DFT results

HISS predicts that cubic MgO₄Pb₃ (space group P4̄3m, #215) (remark: without LO-TO splitting) has a maximum zone-center phonon frequency (no LO-TO splitting) of 467 cm-1.
SevenNet-0 (machine-learned potential) gives orthorhombic HfN₂Zr (space group Pmma, #51) a formation energy of -1.72 eV/atom.
HSE06 gives tetragonal Ga₂InSn (space group P4/mmm, #123) a calculated energy band gap of 0.00 eV.
PBEsol gives tetragonal Na₂NbO₄Rb (space group I4̄2m, #121) a me* of 0.65 m0.
PBEsol predicts that NaCdPTe4 (space group I-4) has a formation energy of -0.13 eV/atom.
PET-OMAD-S (machine-learned potential) predicts that tetragonal AlIn₂Sc (space group P4/mmm, #123) has a min. optical phonon freq. at Γ (imag. as negative) of 91.32 cm-1.
Tersoff (force field) predicts that tetragonal AsGa (space group P4₂/mnm, #136) ((001) in-plane biaxial strain of +2.4%) (remark: without LO-TO splitting) has a maximum zone-center phonon frequency (no LO-TO splitting) of 395 cm-1. Measurements on unstrained AsGa (F-43m) find a highest zone-centre phonon of 269 cm⁻¹ (far-infrared ellipsometry).
PBEsol predicts that rhombohedral BaPbTe₂ (space group R3̄m, #166) has an ε(0) of 26.2.
HSE06 predicts that hexagonal NZr (space group P6̄2m, #189) (+2.4% biaxial strain in (0001), no Poisson relaxation) has a DOS within ~0.2 eV of EF of 0.606 states/eV per atom, a strain energy Es of 23.14 meV per atom and an avg. in-plane stress (+ = tension) of 11.23 GPa.
r2SCAN+D3(BJ) gives monoclinic S₆TiZr₂ (space group C2/m, #12) a mean interatomic distance between zirconium and its 6 nearest neighbouring atoms of 2.550 Å.
PET-OMat-S (machine-learned potential) predicts that tetragonal HfSn₂V₅ (space group P4̄m2, #115) has a min. optical phonon freq. at Γ (imag. as negative) of 75.98 cm-1.
r²SCAN predicts that ZnAlB4 (space group P6/mmm) has a formation energy of 0.08 eV/atom.
r2SCAN+SOC predicts that tetragonal AgAuHf₈Rh₂ (space group I4/mmm, #139) ((110) in-plane biaxial strain of -2%) has a DOS within ~0.4 eV of EF of 0.567 states/eV per atom.
LDA predicts that rhombohedral Br₂CaCd (space group R3̄m, #166) has a Debye temperature from elastic constants of 134.8 K.
HSE12s gives tetragonal AgAu₂BaCa (space group I4̄m2, #119) a calculated energy band gap of 0.00 eV.
r²SCAN predicts that AuNi2Zn (space group I-4m2) has a formation energy of -0.06 eV/atom.